First-principles data

PbGeTeSe (#160) by PBE → ρ$_{calc}$ 6.86 g/cm3, E$_{hull}$ (compound itself excluded from the hull) 32 meV atom⁻¹, cohesive energy per atom 3.22 eV/atom
tin iridium telluride (SnIr$_4$Te$_7$) (#146) by optB86b-vdW → ρ$_{calc}$ 10.83 g/cm3, E$_{hull}$ (compound itself excluded from the hull) 19 meV atom⁻¹, electronic DOS g(E$_F$) 0.57 per eV per atom
RbBF$_4$ (#62) by r²SCAN+rVV10 → bulk modulus B$_0$ 24 GPa
lithium tungsten oxide (Li$_2$WO$_4$) (#15) by r²SCAN → volume 14.1 Å3/atom; vs lab value: Li2WO4 (R-3): volume 13.61 Å³/atom (diffraction)